We ran DD-RSH-CAM on LiVO3 (lithium metavanadate) [P2_1/c, #14] and found that its calculated Eg^dir − Eg (DD-RSH-CAM) is 0.00 eV.

When KTaSe2 [P6_3/mmc, #194] is calculated with r2SCAN+rVV10, the enthalpy of formation is -1.10 eV per atom.

We ran r²SCAN on (NH4)4NbW3O12 [I-4m2, #119] and found that its net magnetic moment μ is 0.00 Bohr magnetons per atom.

When Cu2ZnSiSe2S2 [C2, #5] is calculated with r2SCAN's bands fitted to HSE06's (with spin-orbit coupling), the energy gap Eg of the band structure used, at the HSE06+SOC level is 2.03 eV.

We ran isotropic Eliashberg theory in r2SCAN on HfTiN2 [R-3m, #166] and found that its superconducting critical temperature Tc from the isotropic Eliashberg equations is 10.5 K.

When ScHf3N [Pmn2_1, #31] is calculated with Eliashberg theory (on r2SCAN's linear response, with PBEsol's spin-orbit correction), the Sommerfeld coefficient γ (r2SCAN, SOC-corrected where applicable) is 10.94 mJ/(mol K²), the anisotropic Migdal–Eliashberg critical temperature Tc (r²SCAN, SOC-corrected where applicable) is 0.2 K, the electron-phonon coupling parameter λel-ph is 0.36, the superconducting critical temperature Tc from the isotropic Eliashberg equations is 0.1 K, the London magnetic penetration depth of the defect-free crystal (r2SCAN plus any SOC correction) is 127 nm and the ξ_clean (r²SCAN, incl. spin-orbit coupling correction, if any) is 1474 nm.

We ran r2SCAN+D4 on the (0001) surface of GaGeSe [P63mc] and found that its surface energy γ is 0.11 J m-2.

When Ca2LuS3 [P-3m1, #164] is calculated with r²SCAN, the volume per atom is 21.5 Å³/atom.

When NaCaGa3P4 [P222_1, #17] is calculated with r²SCAN, the net magnetic moment μ is 0.00 Bohr magnetons per atom.

When MnPd3 [P6_3/mmc, #194] is calculated with GGA-PBEsol, the smallest principal value of the phonon-limited resistivity tensor at 300 K is 10.43 μΩ·cm, the average transport spin polarization P (phonon scattering only) is 67 %, the magnitude of the mean phonon-limited current spin polarization is 67 % and the maximum spin polarization of the phonon-limited current over all directions is 74 %.

When Sb2O(SO4)2 (0 0 1) [P4_12_12, #92] is calculated with r²SCAN, the surface energy γ is 0.15 J m-2.

We ran DD-r2SCANH with spin-orbit coupling on ZnBeS2 [P-4m2] and found that its DD-r²SCANH direct–fundamental gap difference Eg,dir − Eg is 0.12 eV.

We ran r²SCAN on Sr2AgInAsPH2 [Pmna] and found that its mass density is 5.23 g cm⁻³, its signed distance to the hull of all other phases (positive above) is 38 meV/atom and its cohesive energy of the solid is 3.15 eV per atom.

When CaPb4Se5 (0 0 1) [P4/nmm, #129] is calculated with r2SCAN+rVV10, the surface energy γ is 0.37 J m-2.

When InAlTe2I2 [Pc] is calculated with r2SCAN+rVV10 with independent particles and HSE06's gap, where absorption reaches 1 per μm, the photon energy at which the absorption coefficient reaches 1 μm⁻¹ is 2.33 eV.

In the lab, YPd2Sn (Fm-3m) shows a volume of 18.81 Å³/atom (diffraction). We ran GGA-PBEsol on YPd2Sn [Fm-3m, #225] and found that its volume per atom is 18.7 Å³/atom.

We ran r2SCAN with the coupling to phonons on Sc2WOs3 [P6_3/mmc, #194] and found that its electronic specific heat coefficient γ calculated with r2SCAN is 22.49 mJ/(mol K²).

When GaSbSeS2 [Cmc2_1, #36] is calculated with HSE, the calculated minimum direct band gap is 2.19 eV.

When Y2O2Te (yttrium oxytelluride) [I4/mmm, #139] (temperature: 300, grain: 20, mass of: O, mass: 32.0) is calculated with Boltzmann equation in PET-MAD, on a structure that the potential relaxed and DFT didn't, with O's mass set to 32, the κph,avg (grain size 20 nm, T = 300 K, MLIP-BTE, mass of one species changed) is 5.80 W/m·K.

When Li4Ni3Ti2O9 [C2/m] is calculated with harmonic phonons (r2SCAN, with PBEsol+U's Born charges), the r2SCAN-calculated lowest optical vibrational frequency at Γ (minus sign for imaginary modes) is 123 cm^-1, the max. phonon frequency at q = 0 (r2SCAN, without NAC) is 681 cm^-1, the lowest r2SCAN vibrational frequency among modes that double the unit cell (negative for an imaginary mode) is 83 cm^-1, the largest imaginary phonon frequency (r2SCAN, given as negative, 0 if none) is 0 cm^-1, the highest r2SCAN phonon frequency is 754 cm^-1 and the average phonon frequency (r2SCAN) is 367 cm^-1.

We ran HSE on ZnHfN2 [P3m1, #156] and found that its enthalpy of formation is -1.06 eV per atom.

When Co2NiGe6 [P-3m1, #164] (spin-orbit: if heavy) is calculated with linear response in r2SCAN, the electron-phonon coupling parameter λel-ph is 0.37.

We ran r²SCAN on Pa2Fe3Co [Pmna, #53] and found that its enthalpy of formation is -0.05 eV per atom.

We ran r2SCAN+rVV10, harmonic on TlCu3In6SiTe13 [P1] and found that its r2SCAN-calculated lowest optical vibrational frequency at Γ (minus sign for imaginary modes) is 17 cm^-1, its max. phonon frequency at q = 0 (r2SCAN, without NAC) is 359 cm^-1, its lowest r2SCAN vibrational frequency among modes that double the unit cell (negative for an imaginary mode) is 15 cm^-1, its largest imaginary phonon frequency (r2SCAN, given as negative, 0 if none) is 0 cm^-1, its highest r2SCAN phonon frequency is 362 cm^-1 and its average phonon frequency (r2SCAN) is 115 cm^-1.